{"formula": "Cd2MgSe4Zn", "sg": "R3m, no. 160", "xc": "DFT-r2SCAN", "density [g/cm^3]": 4.908, "mean nearest-neighbor separation [angstrom]": 2.550, "a [angstrom]": 4.218, "cell parameter along the c axis [angstrom]": 41.54, "mean bond length between the Se site and its 4 nearest neighbours [angstrom]": 2.589}
{"formula": "CoTi", "sg": "P4/mmm, no. 123", "case": "under an applied pressure of 9 GPa", "xc": "DFT-PBEsol", "density [g/cm^3]": 7.329, "mean nearest-neighbor separation [angstrom]": 2.505, "mean bond length between the Co site and its 12 nearest neighbours [angstrom]": 2.634}
{"formula": "As2Li3O6Sb", "sg": "C2/m, no. 12", "xc": "DFT-PBE", "density [g/cm^3]": 4.447, "mean nearest-neighbor separation [angstrom]": 2.044, "a [angstrom]": 5.667, "lattice constant b [angstrom]": 9.881, "cell parameter along the c axis [angstrom]": 5.351, "cell angle beta (conventional cell) [deg]": 104.5}
{"formula": "Zn3S2Se", "sg": "P3m1", "case": "P3m1 order with 17% unlike pairs", "xc": "DFT-r2SCAN", "density [g/cm^3]": 4.557, "mean nearest-neighbor separation [angstrom]": 2.358, "a [angstrom]": 3.869, "cell parameter along the c axis [angstrom]": 19.07}
{"formula": "titanium orthosilicate (TiSiO4)", "sg": "Cmmm, no. 65", "xc": "DFT (LDA)", "density [g/cm^3]": 4.340, "mean nearest-neighbor separation [angstrom]": 1.813, "a [angstrom]": 6.194, "lattice constant b [angstrom]": 6.242, "cell parameter along the c axis [angstrom]": 2.770, "mean bond length between the Ti site and its 6 nearest neighbours [angstrom]": 1.926}
{"formula": "Ge2SSe", "sg": "Pmm2", "xc": "DFT-PBE", "density [g/cm^3]": 4.770, "mean nearest-neighbor separation [angstrom]": 2.582, "a [angstrom]": 3.862, "lattice constant b [angstrom]": 5.589, "cell parameter along the c axis [angstrom]": 4.133, "mean bond length between the Ge site and its 6 nearest neighbours [angstrom]": 2.832}
{"formula": "tin antimonide (SnSb)", "sg": "P6_3/mmc, no. 194", "xc": "DFT-PBE", "density [g/cm^3]": 6.642, "mean nearest-neighbor separation [angstrom]": 3.113, "a [angstrom]": 4.295, "cell parameter along the c axis [angstrom]": 7.527, "shortest interatomic distance involving Sn [angstrom]": 3.113, "lab value": "SnSb (phase not stated): density = 6.94 g/cm³"}
{"formula": "Heusler Co2MnSi", "sg": "Fm-3m, no. 225", "xc": "DFT-PBEsol", "density [g/cm^3]": 7.764, "mean nearest-neighbor separation [angstrom]": 2.407, "a [angstrom]": 5.560, "mean bond length between the Co site and its 8 nearest neighbours [angstrom]": 2.407, "lab value": "a = 5.645 Å (Heusler)"}
{"formula": "pentlandite nonacobalt octasulfide", "case": "-2% axial strain in the [001] direction", "xc": "DFT-r2SCAN", "density [g/cm^3]": 5.751, "mean nearest-neighbor separation [angstrom]": 2.118, "shortest bond length from Co to its first coordination sphere [angstrom]": 2.073, "longest center-to-vertex distance in the Co coordination polyhedron [angstrom]": 2.460, "mean lateral strain ε_lat [%]": 0.559, "lab value": "unstrained Co9S8 (pentlandite, Fm-3m): density = 5.34 g/cm³ (X-ray cell)"}
{"formula": "AlTaTi2W4", "sg": "P4/mmm, no. 123", "xc": "DFT-r2SCAN", "density [g/cm^3]": 13.41, "mean nearest-neighbor separation [angstrom]": 2.746, "a [angstrom]": 4.546, "cell parameter along the c axis [angstrom]": 6.225, "mean bond length between the Ti site and its 8 nearest neighbours [angstrom]": 2.755}
{"formula": "Co2GePt2Si", "sg": "Pm, no. 6", "xc": "DFT-PBE", "density [g/cm^3]": 12.70, "mean nearest-neighbor separation [angstrom]": 2.376, "a [angstrom]": 5.473, "lattice constant b [angstrom]": 3.831, "cell parameter along the c axis [angstrom]": 7.594, "cell angle beta (conventional cell) [deg]": 90.76}
{"formula": "AlC6Ta8Zr", "sg": "P-6m2, no. 187", "xc": "DFT-PBEsol", "density [g/cm^3]": 13.04, "mean nearest-neighbor separation [angstrom]": 2.283, "a [angstrom]": 3.112, "cell parameter along the c axis [angstrom]": 24.86, "mean bond length between the Zr site and its 12 nearest neighbours [angstrom]": 3.136}
{"formula": "Fe2S4Zn", "sg": "Fd-3m, no. 227", "xc": "DFT-PBEsol", "density [g/cm^3]": 4.692, "mean nearest-neighbor separation [angstrom]": 2.261, "a [angstrom]": 9.526, "mean bond length between the Fe site and its 6 nearest neighbours [angstrom]": 2.255}
{"formula": "Fe2Pb", "sg": "P6_3/mmc, no. 194", "xc": "DFT-PBEsol", "density [g/cm^3]": 11.62, "mean nearest-neighbor separation [angstrom]": 2.598, "a [angstrom]": 4.454, "cell parameter along the c axis [angstrom]": 5.304, "mean bond length between the Pb site and its 11 nearest neighbours [angstrom]": 2.762}
{"formula": "cubic perovskite lanthanum titanium trioxide", "xc": "DFT-PBE", "density [g/cm^3]": 6.301, "mean nearest-neighbor separation [angstrom]": 2.141, "a [angstrom]": 3.955, "mean bond length between the Ti site and its 6 nearest neighbours [angstrom]": 1.978, "lab value": "a = 3.92 Å (diffraction)"}
{"formula": "Al4N3P", "sg": "P-43m, no. 215", "xc": "DFT-PBEsol", "density [g/cm^3]": 2.976, "mean nearest-neighbor separation [angstrom]": 1.992, "a [angstrom]": 4.656, "mean bond length between the Al site and its 4 nearest neighbours [angstrom]": 2.022}
{"formula": "ScGa", "sg": "Pm-3m", "xc": "DFT-PBE", "density [g/cm^3]": 5.026, "mean nearest-neighbor separation [angstrom]": 2.909, "a [angstrom]": 3.359, "mean bond length between the Ga site and its 8 nearest neighbours [angstrom]": 2.909}
{"formula": "O9TeW2", "sg": "P-3m1, no. 164", "xc": "DFT-PBEsol", "density [g/cm^3]": 6.465, "mean nearest-neighbor separation [angstrom]": 1.897, "a [angstrom]": 5.370, "cell parameter along the c axis [angstrom]": 6.574, "mean bond length between the Te site and its 6 nearest neighbours [angstrom]": 1.898}
{"formula": "LiGaS2", "sg": "R3m", "xc": "DFT-PBE", "density [g/cm^3]": 3.199, "mean nearest-neighbor separation [angstrom]": 2.430, "a [angstrom]": 3.603, "cell parameter along the c axis [angstrom]": 19.50, "mean bond length between the Li site and its 5 nearest neighbours [angstrom]": 2.533, "lab value": "LiGaS2 (Pna21): density = 2.94 g/cm³ (calculated X-ray density)"}
{"formula": "Al2LaO6Sc", "sg": "P-3m1, no. 164", "xc": "DFT-PBE", "density [g/cm^3]": 4.575, "mean nearest-neighbor separation [angstrom]": 1.947, "a [angstrom]": 3.481, "cell parameter along the c axis [angstrom]": 11.54, "mean bond length between the Sc site and its 6 nearest neighbours [angstrom]": 2.201}
{"formula": "CdMgSeTe", "sg": "P4/mmm, no. 123", "xc": "DFT-PBEsol", "density [g/cm^3]": 5.937, "mean nearest-neighbor separation [angstrom]": 2.869, "a [angstrom]": 4.057, "cell parameter along the c axis [angstrom]": 5.834, "mean bond length between the Cd site and its 6 nearest neighbours [angstrom]": 2.885}
{"formula": "stishovite (SiO2)", "sg": "P42/mnm", "xc": "DFT-PBEsol", "density [g/cm^3]": 4.228, "mean nearest-neighbor separation [angstrom]": 1.768, "a [angstrom]": 4.194, "cell parameter along the c axis [angstrom]": 2.683, "mean bond length between the Si site and its 4 nearest neighbours [angstrom]": 1.768, "lab value": "density = 4.29 g/cm³ (stishovite (rutile structure), 298 K), a = 4.204, c = 2.678 Å (stishovite)"}
{"formula": "Ir4GeSi", "sg": "P-6m2", "xc": "DFT-PBE", "density [g/cm^3]": 16.81, "mean nearest-neighbor separation [angstrom]": 2.534, "a [angstrom]": 4.229, "cell parameter along the c axis [angstrom]": 5.544, "avg. 1NN shell distance (Ir site) [angstrom]": 2.758}
{"formula": "Al6CuNi", "sg": "P-6m2, no. 187", "xc": "DFT-PBE", "density [g/cm^3]": 3.854, "mean nearest-neighbor separation [angstrom]": 2.489, "a [angstrom]": 4.281, "cell parameter along the c axis [angstrom]": 7.714, "mean bond length between the Cu site and its 11 nearest neighbours [angstrom]": 2.676}